DFT results

We ran GGA-PBEsol on LaRh2Si2N [I4/mmm, No. 139] (+4.5% biaxial strain parallel to (100)) and found that its average volume per atom is 16.2 Å³/atom. When K2CaGe2S4 [C2/m, No. 12] is calculated with RS-DDH+SOC, the computed band gap is 1.59 eV. We ran GGA-PBEsol on BaZrSi2O7 [C2, No. 5] (using the SrZrSi2O7 cell parameters) and found that its computed min. direct gap is 4.869 eV. We ran GGA-PBEsol on Cs2Rb2AuBr3 [Cmmm] and found that its average volume per atom is 43.4 Å³/atom. We ran r²SCAN on InSc3O6 [R-3, No. 148] (remark: doubtful) and found that its lattice thermal conductivity in the c direction at 300 K is 7.612 W/m-K. When BaCaPH [P63mc] is calculated with r²SCAN, the harmonic average of the effective mass of holes over crystal directions is 1.737 m0. We ran HSE06+BSE on ilmenite-type MnNiO3 (biaxially strained by -3% in the (0001) plane, cell otherwise fixed) and found that its EB of the lowest-lying direct exciton is 0.945 eV, its lowest bright exciton energy is 2.740 eV and its 589 nm refractive index with excitonic contributions included is 2.866. When Ge2SSeTe2 [Pm] is calculated with MS-B86bl (remark: doubtful: it includes the strain energy of another functional's geometry), the formation energy is -0.03 eV/atom. We ran HSE on Ta3WN4 [P-6m2, No. 187] and found that its elastic stiffness c33 is 869.3 GPa, its elastic stiffness c44 is 215.5 GPa, its maximum zone-centre phonon frequency ω_max of the modelled cell is 630.8 1/cm, its Poisson's ratio from the Hill-averaged bulk and shear moduli is 0.243, its longitudinal acoustic velocity (polycrystalline average) is 6.735 km s⁻¹ and its transverse acoustic velocity vT in polycrystalline form is 3.922 km s⁻¹. We ran HSE12 on Sr2CuO3 [Immm, No. 71] (+1.2% biaxial strain parallel to (001)) and found that its lowest ω_opt(Γ) (< 0 if imaginary) is 117.2 1/cm. When Ti2MoVN4 [P3m1, No. 156] (using the Cr2MoVN4 cell parameters) is calculated with GGA-PBEsol, the lowest ω_opt(Γ) (< 0 if imaginary) is 178.9 1/cm. We ran HISS on Ni4Se3O [I-42m] (remark: doubtful: the cell and its end members may not have kept one structure) and found that its E_mix (ref. NiO and NiSe, both P42/mmc) is 197.9 meV per atom. We ran r²SCAN on BeZn3S4 [P-43m, No. 215] (+0.8% axial strain in the [001] direction) and found that its ΔE vs. the undeformed cell is 0.267 meV per atom and its uniaxial tensile stress (negative in compression) is 0.592 GPa. When Cs2RbTlCl4 [I4/mmm, No. 139] is calculated with HSE (remark: doubtful: it includes the strain energy of another functional's geometry), the E_mix (ref. Rb3TlCl4 and Cs3TlCl4, both I4/mmm) is 9.752 meV per atom. When Cs2S (Pnma) is measured, the volume is 39.93 Å³/atom (diffraction). We ran AM05 on Cs2S [Fm-3m, No. 225] and found that its average volume per atom is 45.0 Å³/atom. We ran GGA-PBEsol on A15 V3Ga (strained +5.4% in shear between [110] and [001]) and found that its electronic DOS in a window of about ±0.2 eV centered on the Fermi energy is 1.653 states/eV per atom, its ΔE vs. the undeformed cell is 1.834 meV per atom and its shearing stress is 1.334 GPa. When Ba2CrSbO6 [Fm-3m, No. 225] is calculated with GGA-PBEsol, the elastic Debye temperature θD is 541.8 K. We ran rVV10 on FeC2N2S2 [C2/m, No. 12] (uniaxially strained by +1.5% along [100], zero transverse strain) (remark: not the ground state; without LO-TO splitting) and found that its top zone-centre optical mode is 2045 1/cm. We ran AM05 on CsRb2NbSe3Te [Cm, No. 8] (uniaxially strained by +3% along [010], zero transverse strain) and found that its ΔE vs. the undeformed cell is 1.641 meV per atom and its uniaxial tensile stress (negative in compression) is 0.466 GPa. We ran r²SCAN on Zn4STe3 [Cm] and found that its mean Zn-site bond distance (CN = 4) is 2.575 angstrom. When Pb4Cd2Se5Te [P-3m1] (+1.5% biaxial strain in the (0001) plane, other dimensions held) is calculated with r²SCAN, the lowest ω_opt(Γ) (< 0 if imaginary) is 11.01 1/cm. When Zr3BN [R-3, No. 148] is calculated with HSE, the formation energy is -0.95 eV/atom. When SrPd2SiP [I4mm, No. 107] is calculated with SevenNet-0 (machine-learned potential), the lowest ω_opt(Γ) (< 0 if imaginary) is 62.75 1/cm. When TiSi3C4 [P3m1, No. 156] is calculated with PET-OMAD-S (machine-learned potential), the bulk modulus B is 195 GPa. When NaS3 [Imm2] is calculated with GGA-PBEsol, the average volume per atom is 22.4 Å³/atom. When In3Al2SbTe6 [C2/m, No. 12] is calculated with PET-MAD-S 1.6 (machine-learned potential), the formation energy is -0.33 eV/atom. In experiments on Li2O (Fm-3m), the band gap is 8.0 eV. We ran ωB97X on Li2O [P42/mnm, No. 136] and found that its computed band gap is 10.03 eV. When BaO2 [Fm-3m, No. 225] is calculated with HSE (remark: doubtful: the run may have ended in a false, metastable or unconverged electronic or spin state), the electronic DOS in a window of about ±0.2 eV centered on the Fermi energy is 2.050 states/eV per atom and the avg. Fermi velocity vF is 1.770 10⁵ m/s. When B19 MoRh [Pmma] is calculated with r²SCAN (remark: without LO-TO splitting), the top zone-centre optical mode is 217 1/cm. When yavapaiite-type BaHfP2O8 (+0.75% axial strain in the [001] direction) is calculated with r²SCAN (remark: without LO-TO splitting), the top zone-centre optical mode is 1195 1/cm. We ran GGA-PBEsol on AsNO [P-4, No. 81] (using the PNO cell parameters) and found that its computed min. direct gap is 2.155 eV. We ran optPBE-vdW on Li2PbGeTe2SSe [Cm] (remark: doubtful) and found that its harmonic average of the effective mass of holes over crystal directions is 0.550 m0.